Calculated properties

Calculations on MgMn2As2 [P-3m1] with DFT (r2SCAN) yield a net spin moment of 0.0 Bohr magnetons per atom.
Calculations on LiSrBr3 [Cmcm] with r2SCAN+rVV10 (remark: without LO-TO splitting) yield a highest optical phonon frequency at Γ of 334 cm-1.
Calculations on Na₅SrSnSb [R3m, No. 160] with DFT (r2SCAN) yield a net spin moment of 0.0 Bohr magnetons per atom.
Experimentally, BaCu2Se2 (Pnma) has a band gap of 1.63 eV (diffuse reflectance). With hybrid DFT (HSE06), we obtain for BaCu2Se2 [I4/mmm] a theoretical energy band gap of 1.2 eV.